HIO3 (P2_12_12_1) | HSE06+D3 | calculated smallest direct band-gap energy Eg,dir 4.79 eV | mass per unit volume 4.78 g cm⁻³ | formation energy ΔEcp relative to the most competing phases 3 meV per atom [expt.: density = 4.63 g/cm³ (α)]
MgNa4Si2Se6 (C2) | hybrid DFT (HSE06) | calculated smallest direct band-gap energy Eg,dir 3.77 eV | calculated Eg (with SOC) 3.70 eV [expt.: band gap = 2.85 eV (monoclinic)]
hexagonal GaTe (P6_3/mmc) | hybrid DFT (HSE06) | calculated smallest direct band-gap energy Eg,dir 1.48 eV [expt.: GaTe (P63/mmc): smallest direct gap = 1.45 eV (film, optical transmission)]
CsAg(NO3)2 (C2/m) | hybrid DFT (HSE06) | calculated smallest direct band-gap energy Eg,dir 4.51 eV
CrSBr (F-43m) | hybrid DFT (HSE06) | calculated smallest direct band-gap energy Eg,dir 2.44 eV [expt.: CrSBr (Pmmn): band gap = 1.5 eV (single crystal, direct, approximate value)]
Al2SrO4 (C2) | hybrid DFT (HSE06) | calculated smallest direct band-gap energy Eg,dir 6.12 eV [expt.: Al2SrO4 (P21): band gap = 6.5 eV]
CaHf4N6 (Cmcm) | PBE0 | calculated smallest direct band-gap energy Eg,dir 2.29 eV | calculated Eg (with SOC) 2.29 eV | mass per unit volume 9.99 g cm⁻³ | formation energy ΔEcp relative to the most competing phases -3 meV per atom
wurtzite LaN (P6_3mc) | hybrid DFT (HSE06) | calculated smallest direct band-gap energy Eg,dir 2.34 eV